DFT results

VTaO₄ (space group I-4m2) by hybrid DFT (HSE06) → net magnetic moment μ 0.33 μ_B/atom
ScCl3 (space group R-3) by DFT (LDA) → volume 23.4 Å3/atom [experiment: volume 26.11 Å³/atom (293 K, diffraction)]
AlSb, neutral Al antisite on the Sb site in a sheet, 36-atom cell by DFT-PBEsol → D(E) averaged from about 0.4 eV below to about 0.4 eV above EF 0.497 states/eV per atom
BiSb3Se2Te4 (space group R3m), Sn substituting for Sb (site 1 of 3), 11.1% Sn by PBE+D3(BJ) → a 4.214 Å, c-axis lattice parameter 58.71 Å, average of the 6 shortest interatomic distances from the doping site 3.074 Å, ΔV/V (per-atom volumes) -0.121 %
CdAlGaS₄ (space group P2), Sb replacing Cd (site 2 of 2), 1 in 4 by WC (remark: doubtful) → net magnetic moment of the simulation cell (spin only) 0.154 μB, max. atomic spin moment ms 0.085 μB
Mn₃Ir (space group P6₃/mmc) by DFT-PBE → volume 11.7 Å3/atom
ordered Sr₁.₅Ca₁.₅AuZn (space group Amm2) by PET-OMAD-S (machine-learned potential) → Debye characteristic temperature from elastic data 176.1 K
Ge₂Si (space group P3m1), neutral vacancy on the Si sublattice (site 4 of 4), 48-atom cell, Ge-rich by DFT-PBEsol (remark: doubtful) → formation energy E_f 2.04 eV